rhombohedral Pt3Au2 (No. 166) / r2SCAN meta-GGA / D(E) averaged from about 0.2 eV below to about 0.2 eV above E_F: 0.929 states/eV per atom
tetragonal MgLaPd2Ga (No. 119) / MS2 / D(E) averaged from about 0.2 eV below to about 0.2 eV above E_F: 0.558 states/eV per atom
tetragonal YV2Ge2 (No. 139) / WC / D(E) averaged from about 0.2 eV below to about 0.2 eV above E_F: 0.409 states/eV per atom
rhombohedral Na2IrNi (No. 160) / HSEsol / D(E) averaged from about 0.2 eV below to about 0.2 eV above E_F: 0.293 states/eV per atom / near-E_F spin polarization: -48.79 % / largest local spin magnetic moment μ_spin: 0.939 μ_B
Pt2RhAl (P4/mmm) / r2SCAN+rVV10 / D(E) averaged from about 0.2 eV below to about 0.2 eV above E_F: 0.614 states/eV per atom / average v_F: 5.292 10⁵ m/s
MnCo4Ga3 (R-3m) / r2SCAN meta-GGA / D(E) averaged from about 0.2 eV below to about 0.2 eV above E_F: 0.538 states/eV per atom / near-E_F spin polarization: 25.60 % / largest local spin magnetic moment μ_spin: 3.362 μ_B
Ti4C3 (I4/mmm) / DFT (PBEsol) / D(E) averaged from about 0.2 eV below to about 0.2 eV above E_F: 0.354 states/eV per atom
orthorhombic BaAu2P4 (No. 71), at the lattice parameters of BaNi2P4 / HSE06 hybrid DFT / D(E) averaged from about 0.2 eV below to about 0.2 eV above E_F: 0.247 states/eV per atom
WIr5Al4 (P4/mmm) / HSE12+SOC / D(E) averaged from about 0.2 eV below to about 0.2 eV above E_F: 0.097 states/eV per atom
Sr2PtAl (R3m), -2% uniaxial strain along [11-20] / BEEF-vdW / D(E) averaged from about 0.2 eV below to about 0.2 eV above E_F: 0.846 states/eV per atom / average v_F: 4.064 10⁵ m/s / E_strain: 0.756 meV per atom / uniaxial tensile stress (negative in compression): -0.312 GPa
LaRhPb3 (I4mm) / r2SCAN meta-GGA / D(E) averaged from about 0.2 eV below to about 0.2 eV above E_F: 0.360 states/eV per atom
Pb2Ge3 (C2/m), on the lattice of Sn2Ge3 / revTPSS / D(E) averaged from about 0.2 eV below to about 0.2 eV above E_F: 0.132 states/eV per atom
trigonal Mn2Ga2Ge (No. 164) / PBEsol+SOC / D(E) averaged from about 0.2 eV below to about 0.2 eV above E_F: 0.599 states/eV per atom / largest local spin magnetic moment μ_spin: 2.163 μ_B / highest atom-resolved orbital moment m_L in absolute value: 0.032 μ_B
orthorhombic MgRhZn (No. 38), (100) biaxial strain, ε = +2% / r2SCAN meta-GGA / D(E) averaged from about 0.2 eV below to about 0.2 eV above E_F: 0.245 states/eV per atom / E_strain: 8.072 meV per atom / average in-plane stress (tensile positive): 4.227 GPa
WC-type NbN, (10-10) plane strained biaxially by -3%, remaining dimensions unchanged / DFT (PBEsol) / D(E) averaged from about 0.2 eV below to about 0.2 eV above E_F: 0.128 states/eV per atom / polarization-averaged intraband plasma energy: 2.252 eV / bulk resistivity × MFP, directional mean: 40.02 10⁻¹⁶ Ω m² / E_strain: 55.08 meV per atom / average in-plane stress (tensile positive): -29.60 GPa [measured: NbN (Fm-3m): plasma energy 10.6 eV (film, ellipsometry)]
monoclinic TaP4 (No. 15) / HSE06 hybrid DFT / D(E) averaged from about 0.2 eV below to about 0.2 eV above E_F: 0.285 states/eV per atom
tetragonal VCuAl (No. 129) / r2SCAN-L / D(E) averaged from about 0.2 eV below to about 0.2 eV above E_F: 0.491 states/eV per atom
monoclinic GeTaSi2C3Sn (No. 8) / r2SCAN meta-GGA / D(E) averaged from about 0.2 eV below to about 0.2 eV above E_F: 0.348 states/eV per atom
trigonal HfSn2Te6 (No. 164) / rVV10 / D(E) averaged from about 0.2 eV below to about 0.2 eV above E_F: 0.523 states/eV per atom
tetragonal AgIn2BiS2 (No. 119) / TASK / D(E) averaged from about 0.2 eV below to about 0.2 eV above E_F: 0.076 states/eV per atom
orthorhombic CaLaIn4 (No. 44), uniaxial strain ∥ [100]: -3% / r2SCAN+D3(BJ)-ATM / D(E) averaged from about 0.2 eV below to about 0.2 eV above E_F: 0.489 states/eV per atom / E_strain: 6.030 meV per atom / uniaxial tensile stress (negative in compression): -2.276 GPa
Ta4Mo (C2/m) / vdW-DF-C09 / D(E) averaged from about 0.2 eV below to about 0.2 eV above E_F: 1.057 states/eV per atom
B2 PdCu (No. 221), (111) biaxial strain, ε = -1.5% / HISS / D(E) averaged from about 0.2 eV below to about 0.2 eV above E_F: 0.177 states/eV per atom / average v_F: 11.06 10⁵ m/s / E_strain: 6.233 meV per atom / average in-plane stress (tensile positive): -4.997 GPa
rhombohedral SrNiSi2 (No. 166) / HSE06 hybrid DFT / D(E) averaged from about 0.2 eV below to about 0.2 eV above E_F: 0.249 states/eV per atom / average v_F: 7.565 10⁵ m/s / shear modulus (VRH average): 50.42 GPa / polycrystalline Young's modulus (Hill): 126.3 GPa / elastic stiffness c11: 192.6 GPa / elastic stiffness c12: 73.39 GPa
cubic TiCu2Al (No. 216), at the lattice parameters of TiCu2Ga / HSE06 hybrid DFT / D(E) averaged from about 0.2 eV below to about 0.2 eV above E_F: 0.443 states/eV per atom / average v_F: 4.613 10⁵ m/s
HfRu2B2 (I4/mmm), at 12 GPa / optB88-vdW / D(E) averaged from about 0.2 eV below to about 0.2 eV above E_F: 0.574 states/eV per atom
Pt4GaSn (P4/mmm) / WC (remark: doubtful) / D(E) averaged from about 0.2 eV below to about 0.2 eV above E_F: 0.355 states/eV per atom
cubic MgYIr4 (No. 216) / rVV10 / D(E) averaged from about 0.2 eV below to about 0.2 eV above E_F: 0.954 states/eV per atom
trigonal CaMgPd2Ge2 (No. 164) / GAM / D(E) averaged from about 0.2 eV below to about 0.2 eV above E_F: 0.434 states/eV per atom
rhombohedral AlB3As4 (No. 160), 8 GPa / GFN1-xTB (tight binding) / D(E) averaged from about 0.2 eV below to about 0.2 eV above E_F: 0.076 states/eV per atom
orthorhombic ordered Ge0.5Si2.5C (No. 38) / r2SCAN meta-GGA / D(E) averaged from about 0.2 eV below to about 0.2 eV above E_F: 0.066 states/eV per atom
hexagonal TaRhCo (No. 194), (0001) biaxial strain, ε = -1.5% / rSCAN / D(E) averaged from about 0.2 eV below to about 0.2 eV above E_F: 0.856 states/eV per atom / E_strain: 11.41 meV per atom / average in-plane stress (tensile positive): -9.038 GPa